First-principles data

Crystal; Space group; System; measured; Theory; Remark; Result
Cd2PtO4; Cmmm; -; -; WC; -; conduction-band effective mass 0.26 m0
SnGe2SiSe8; P-4; (100) in-plane biaxial strain of +1%; -; r²SCAN; -; mean atomic volume 29.2 Å^3/atom
Ba2SrS3; P-3m1; -; -; MN15-L; -; m_h* (harmonic average over directions) 0.655 m0
C2H2Cl4; P21/c; -; -; EV93; doubtful; m_h* (harmonic average over directions) 4.689 m0
NbC; F-43m; -; NbC (Fm-3m): volume = 11.16 Å³/atom (diffraction); HISS; -; mean atomic volume 13.8 Å^3/atom
TaIr3; I4/mmm; -; TaIr3 (Pm-3m): volume = 14.67 Å³/atom (diffraction); HSEsol; -; mean atomic volume 14.4 Å^3/atom
VPt4S3Se7; P3m1; -; -; M06-SX; -; magnetic moment 0.07 μB/atom
PbGeS2; P4/mmm; -; -; PBEsol; -; mean atomic volume 22.7 Å^3/atom
Ba2CuO3; Immm; -; -; GAM; -; "589 nm reflectivity 11.13 %; refractive index at a wavelength of 589 nm 1.987; extinction coefficient k at 589 nm 0.148; refractive index at a wavelength of 193 nm 2.170; extinction coefficient k at 193 nm 0.752"
NiO; -; free-standing 2D crystal; -; LDA; -; "density of states N(E) averaged over approximately E_F ± 0.2 eV 0.749 states/eV per atom; spin polarisation near the Fermi level -31.81 %; largest atomic spin magnetic moment 0.763 μ_B"
Mg4Sb2N; I4/mmm; -; -; TM; -; mean atomic volume 19.0 Å^3/atom
CrAg5; Cmmm; magnetic moments in a 120° spiral; -; PBEsol; -; calculated band gap E_g 0.00 eV